Simulation summary

At the LDA level, a CaCo2As2(101) slab in I4/mmm (3.7 Å slab) shows a net magnetic moment of 0.0 μB per atom.
At the PET-OMat-S (machine-learned potential) level, Ca2VTaO6 in P4/mmm shows an elastic constant C44 of 66.70 GPa and a highest zone-centre vibration of the computed cell of 842.2 cm⁻¹.
According to HSE06, the (001) facet of hydrophilite (CaCl2) (10.3 Å slab) has an electron affinity of 1.5 eV.
At the HSE06@PBE level, a nanosheet of 4H-SnS2 in P63mc (1 layer thick) shows a calculated band gap of 2.4 eV. When bulk SnS2 (4-layer polytype, P63mc) is measured, the band gap is 2.22 eV (optical absorption).